Simulation summary

crystal, space group, case, theory, result, observed
PbGe, F-43m, -, r²SCAN+SOC, DOS within ~0.2 eV of EF 0.125 states/eV per atom, -
TaVC2, P-6m2, -, DFT-r2SCAN, "DOS within ~0.2 eV of EF 0.546 states/eV per atom; Fermi velocity averaged over the Fermi surface 4.601 10⁵ m/s; intraband plasma frequency ωp (isotropic average) 5.449 eV; in-plane Drude plasma frequency 4.639 eV; bare c-axis plasma frequency ωp,c 6.785 eV; direction-averaged ρλ 8.585 10⁻¹⁶ Ω m²", -
CaScSiH, P-6m2, -, DFT-PBEsol, DOS within ~0.2 eV of EF 0.140 states/eV per atom; polycrystalline shear modulus in the Voigt-Reuss-Hill approximation 26.44 GPa; VRH-averaged elastic modulus E 69.04 GPa; Poisson's ratio (Voigt–Reuss–Hill average) 0.306; isotropic aggregate VP 6.079 km/s; transverse elastic wave velocity in the polycrystal 3.215 km/s, -
FeSi-type PtAl, -, -, DFT (LDA), DOS within ~0.2 eV of EF 0.214 states/eV per atom, -
HfNbC2, P-3m1, -, DFT (LDA), DOS within ~0.2 eV of EF 0.334 states/eV per atom; Fermi velocity averaged over the Fermi surface 5.259 10⁵ m/s, -
CsCl-type LiAg, -, +2% biaxial strain in the (110) plane, DFT-PBEsol, DOS within ~0.2 eV of EF 0.292 states/eV per atom; Fermi velocity averaged over the Fermi surface 10.14 10⁵ m/s; intraband plasma frequency ωp (isotropic average) 7.590 eV; direction-averaged ρλ 9.504 10⁻¹⁶ Ω m²; strain-induced change in total energy 2.424 meV atom⁻¹; mean in-plane normal stress in the tension-positive convention 1.356 GPa, -
full-Heusler TiNi2Sn, -, at 2 GPa, DFT-PBEsol, DOS within ~0.2 eV of EF 0.642 states/eV per atom; Fermi velocity averaged over the Fermi surface 3.137 10⁵ m/s; polycrystalline shear modulus in the Voigt-Reuss-Hill approximation 44.58 GPa; VRH-averaged elastic modulus E 123.7 GPa; elastic tensor component C11 205.7 GPa; elastic tensor component C12 172.3 GPa, -
HfTi2C3, P-3m1, -, DFT-r2SCAN, DOS within ~0.2 eV of EF 0.129 states/eV per atom; polycrystalline shear modulus in the Voigt-Reuss-Hill approximation 187.8 GPa; VRH-averaged elastic modulus E 451.6 GPa; elastic tensor component C11 502.2 GPa; elastic tensor component C12 126.3 GPa; elastic tensor component C13 130.4 GPa, -
D022-TiGa3, I4/mmm, +0.5% biaxial strain in the (001) plane, DFT (LDA), DOS within ~0.2 eV of EF 0.373 states/eV per atom; Fermi velocity averaged over the Fermi surface 5.346 10⁵ m/s; strain-induced change in total energy 0.783 meV atom⁻¹; mean in-plane normal stress in the tension-positive convention 1.407 GPa, -
Al, Fm-3m, +0.8% biaxial strain in the (111) plane, DFT-PBE, "DOS within ~0.2 eV of EF 0.391 states/eV per atom; Fermi velocity averaged over the Fermi surface 14.90 10⁵ m/s; intraband plasma frequency ωp (isotropic average) 12.48 eV; in-plane Drude plasma frequency 12.53 eV; bare c-axis plasma frequency ωp,c 12.37 eV; direction-averaged ρλ 4.987 10⁻¹⁶ Ω m²", "unstrained Al (Fm-3m): plasma energy 14.76 eV (Drude parameter), plasma energy 15.3 eV (Drude fit to optical data), plasma energy 14.9 eV, product of resistivity and mean free path 7.6 10⁻¹⁶ Ω m² (single crystal, by Fuchs' model, residual resistivity against thickness)"
rock-salt ScSb, -, -0.5% biaxial strain in the (110) plane, DFT (LDA), DOS within ~0.2 eV of EF 0.185 states/eV per atom; Fermi velocity averaged over the Fermi surface 6.821 10⁵ m/s, -
TiTa2Al, P4/mmm, on the lattice of TiW2Al, LDA (VWN), DOS within ~0.2 eV of EF 0.942 states/eV per atom; Fermi velocity averaged over the Fermi surface 3.086 10⁵ m/s, -